{"formula": "Ti2N", "sg": "Pmmn, #59", "lab value": "Ti2N (P42/mnm): formation enthalpy -397.4 kJ/mol (handbook value quoted as experimental)", "xc": "r2SCAN+SOC", "energy of formation [eV/atom]": -1.38}
{"formula": "Cd5Hg2S6Se", "sg": "Imm2, #44", "case": "ε_[100] = +2%, uniaxial", "xc": "PBEsol", "calculated smallest direct gap [eV]": 0.298}